{"formula": "trigonal Ta6CN2", "sg": "P-31m, No. 162", "case": "F substitutional on N, 1 out of 6", "xc": "GGA-PBE", "substitution energy [eV]": 2.42}
{"formula": "orthorhombic IrNiSi2(010) surface", "sg": "Pmc21, No. 26", "case": "film 17.9 angstroms in thickness", "xc": "GGA-PBE", "surface energy γ [J/m^2]": 2.59}
{"formula": "corundum-type Ti2O3", "xc": "WC", "V/N [Å^3/atom]": 10.2, "experiment": "volume = 10.53 Å³/atom (diffraction)"}
{"formula": "cubic AuAlGa(110) surface", "sg": "F-43m, No. 216", "case": "film 4.3 angstroms in thickness", "xc": "WC", "vacuum work function [eV]": 4.49}
{"formula": "Zn3S2Se", "sg": "R3", "xc": "GGA-PBEsol", "V/N [Å^3/atom]": 20.2}
{"formula": "tetragonal SnF4", "sg": "I4/mmm, No. 139", "case": "freestanding sheet, 4-layer slab", "xc": "r2SCAN+D3(BJ)", "theoretical bandgap energy [eV]": 4.37}
{"formula": "orthorhombic TaNbN2(100) surface", "sg": "Imm2, No. 44", "case": "film 10.1 angstroms in thickness", "xc": "LAK", "remark": "doubtful: it includes the strain energy of another functional's geometry", "surface energy γ [J/m^2]": 3.35}
{"formula": "NiSi2", "sg": "Fm-3m", "case": "Co substituting for Ni, 6.25% Co", "xc": "GGA-PBEsol", "remark": "doubtful", "DOS near E_F (about ±0.4 eV) [states/eV per atom]": 0.309}